[MACE-MPA-0 (machine-learned potential)] MgBeGe2As4 (space group No. 82): formation energy = -0.19 eV/atom
[MACE-MPA-0 (machine-learned potential)] FeGa2Se4 (space group No. 111) (remark: not the ground state; without LO-TO splitting): highest Γ-point phonon frequency = 236 cm⁻¹
[r2SCAN+D3(BJ)] Hf2PtSe3STe2 (space group No. 8), biaxially strained by +3% in the (001) plane, cell otherwise fixed: lowest ω_opt(Γ) (< 0 if imaginary) = 45.84 cm⁻¹
[SCAN] Cd2Be2STe3 (space group No. 156): formation energy = -0.37 eV/atom
[PBEsol] MgV2O6 (space group No. 12), P = 8 GPa (remark: without LO-TO splitting): highest Γ-point phonon frequency = 934 cm⁻¹; vs experiment: MgV2O6 (C2/m) at ambient pressure: highest zone-centre phonon = 925 cm⁻¹ (powder, Raman)
[N12] Sc6CoNi3Zn2 (space group No. 107): formation energy = -0.39 eV/atom
[TASK] Li2CdGeSe2Te2 (space group No. 42), ε_biax = -1% in the (010) plane: calculated band gap Eg = 1.49 eV
[OFR2] InGa3NAs3 (space group No. 6): formation energy = -0.25 eV/atom